{"formula": "Ni2In-type dicobalt germanide", "case": "4.5 GPa", "xc": "r2SCAN+rVV10", "theoretical band gap E_g [eV]": 0.00, "measured": "Co2Ge (hexagonal, P63/mmc) at ambient pressure: band gap = 0 eV (metallic, no gap)"}
{"formula": "rocksalt zinc oxide", "sg": "Fm-3m", "case": "(001) plane strained biaxially by -1%", "xc": "HSE06", "theoretical band gap E_g [eV]": 2.69, "measured": "unstrained ZnO (P63mc): band gap = 3.37 eV (powder, 10 K, photoluminescence)"}